We ran fully quasi-harmonic phonons in HSE06 (with r2SCAN's k-mesh correction) on chalcopyrite magnesium silicon arsenide and found that its mean linear thermal expansion at 300 K in the full quasi-harmonic approximation by HSE06 is 4.5 10⁻⁶/K. When zircon-type tantalum orthoborate is calculated with fully quasi-harmonic phonons in HSE06 (with r2SCAN's k-mesh correction), the mean linear thermal expansion at 300 K in the full quasi-harmonic approximation by HSE06 is 3.0 10⁻⁶/K. Experimentally, Sc2Si2O7 (C2/m) has a linear thermal expansion coefficient of 5.4 10⁻⁶/K (polycrystal, 295 to 1523 K, dilatometry up to 1250 °C). We ran fully quasi-harmonic phonons in HSE06 (with r2SCAN's k-mesh correction) on Sc2Si2O7 [P21/c] and found that its mean linear thermal expansion at 300 K in the full quasi-harmonic approximation by HSE06 is 3.7 10⁻⁶/K. When barium scandium oxide (Ba2Sc2O5) [Pbam, No. 55] is calculated with fully quasi-harmonic phonons in HSE06 (with r2SCAN's k-mesh correction), the mean linear thermal expansion at 300 K in the full quasi-harmonic approximation by HSE06 is 11.8 10⁻⁶/K. When silver zinc silicide (Ag9Zn2Si2) [I-43m, No. 217] is calculated with fully quasi-harmonic phonons in HSE06 (with r2SCAN's k-mesh correction), the mean linear thermal expansion at 300 K in the full quasi-harmonic approximation by HSE06 is 28.5 10⁻⁶/K. When GeO2 (P42/mnm) is measured, the linear thermal expansion coefficient is 4.51 10⁻⁶/K (tetragonal, 300 K, directional average). When tetragonal germanium(IV) oxide is calculated with fully quasi-harmonic phonons in HSE06 (with r2SCAN's k-mesh correction), the mean linear thermal expansion at 300 K in the full quasi-harmonic approximation by HSE06 is 5.3 10⁻⁶/K. When beta-trigermanium tetranitride is calculated with fully quasi-harmonic phonons in HSE06 (with r2SCAN's k-mesh correction), the mean linear thermal expansion at 300 K in the full quasi-harmonic approximation by HSE06 is 1.3 10⁻⁶/K. When AlSi2ON3 (β-sialon, P63/m) is measured, the linear thermal expansion coefficient is 3 10⁻⁶/K (ceramic). When AlSi2ON3 [P21/m, No. 11] is calculated with fully quasi-harmonic phonons in HSE06 (with r2SCAN's k-mesh correction), the mean linear thermal expansion at 300 K in the full quasi-harmonic approximation by HSE06 is 1.1 10⁻⁶/K.